crystal  symmetry  case  measured  functional  remark  result
Ba2 O6 Sc1 Ta1  #123  lattice parameters set to Ba2AlTaO6 values  unstrained Ba2 O6 Sc1 Ta1 (Fm-3m): band gap = 4.66 eV (powder, diffuse reflectance)  revPBE  -  theoretical smallest direct gap 1.098 eV
Co1 Pd1 Si2  #99  -  -  PBE  doubtful: it includes the strain energy of another functional's geometry  formation energy -0.40 eV/atom